compound	space group	system	method	result	expt.
beta-V2Zn2O7	-	-1.5% biaxial strain in the (001) plane	r²SCAN	elastic strain energy 2.353 meV per atom; average in-plane stress (tensile positive) -1.942 GPa	-
tetragonal ZnFe2CrN	P4/mmm, no. 123	-	GGA-PBEsol	min. optical phonon freq. at Γ (imag. as negative) 152.6 cm-1	-
cubic GaNb4O8	F-43m, no. 216	-	r²SCAN	crystal density 6.104 g/cm^3; mean NN distance 1.989 Å; lattice parameter a 8.525 Å; d_avg (O site to first-shell neighbours) 2.010 Å	-
tetragonal InSrN	P4/nmm, no. 129	-	LDA	volume 20 Å3/atom	-
tetragonal ordered Y3Ru2Zn0.5Cd0.5	P4/mmm, no. 123	at 1 GPa	r²SCAN	computed energy band gap 0.0 eV	-
trigonal ordered Ga0.5Al0.5Se0.75S0.25	P3m1, no. 156	at 2 GPa	PBEsol+D3	volume 22 Å3/atom	-
monoclinic Pt2HfSe6	C2/m, no. 12	-	r²SCAN	electron band mass 0.62 m0	-
tetragonal NpOI	P4/nmm, no. 129	-	r2SCAN+D3(BJ)	volume 25 Å3/atom	volume 25.14 Å³/atom (diffraction)